Calculated properties

- MoN (P63/mmc): PBEsol N(E) within ~0.4 eV of EF 0.400 states/eV per atom
- monoclinic Cu₂SnS₃, (010) slab, 5.8 Å film: PBE surface formation energy 0.38 J/m^2
- L10 NiFe (P4/mmm), (110) surface, 5.2 Å film: r²SCAN (remark: doubtful: it includes the strain energy of another functional's geometry) surface formation energy 2.55 J/m^2
- CoNiSi₄ (cobalt nickel silicide) (P4/mmm), (101) slab, 6.2 Å film: revPBE workfunction 4.90 eV
- hcp Ag (P6₃/mmc), (0001) slab, 12.0 Å film: PBE surface formation energy 0.75 J/m^2; vs experimental value: Ag (Fm-3m): mean surface energy = 1.14 J/m² (crystal-vapour)
- Co₃S₄ (cobalt sulfide) (I4₁/amd), neutral oxygen at an interstitial site, 28-atom cell: AM05 N(E) within ~0.4 eV of EF 0.575 states/eV per atom
- BaLu2Zr (P-6m2): PBEsol a 3.463 angstrom, c lattice constant 11.64 angstrom, density ρ 7.950 g cm⁻³, mean nearest-neighbour distance 3.266 angstrom, smallest interatomic separation 3.200 angstrom
- CoRuSi₄ (cobalt ruthenium silicide) (P4/mmm): MACE-MPA-0 (machine-learned potential) maximum zone-centre phonon frequency ω_max of the modelled cell 399.3 1/cm
- GaAlNAs (R3m), (11-20) slab, 7.1 Å film: r²SCAN calculated minimum direct band gap 0.760 eV
- ZnGeN₂ (P2₁/c), (010) slab, 12.7 Å film: PBEsol calculated band gap 1.53 eV; vs experimental value: bulk ZnGeN2 (Pna21): band gap = 3.2 eV (powder, diffuse reflectance at room temperature)
- MnP-type ZrTe, (001) slab, 10.5 Å film: PBE N(E) within ~0.2 eV of EF 0.904 states/eV per atom
- Ga₃AlP₃As (P3m1), neutral vacancy on the gallium sublattice (next to 3 As and 1 P), 32-atom cell: SCAN (remark: doubtful: the moment doesn't fit the electron count, so bands are partly filled on this k-mesh) net spin magnetisation per cell 1.166 Bohr magnetons, largest local magnetic moment (spin contribution) 0.259 Bohr magnetons